Computed values

wurtzite boron phosphide by r2SCAN+D3(BJ) (remark: without LO-TO splitting) → top optical phonon 825 cm-1; vs expt.: BP (zinc blende, F-43m): highest zone-centre phonon = 794 cm⁻¹ (300 K, Raman scattering)
Sr$_{2}$Hf$_{3}$O$_{8}$ in C2/m, #12 by SOGGA (remark: doubtful) → mean electron mass 1.35 m_e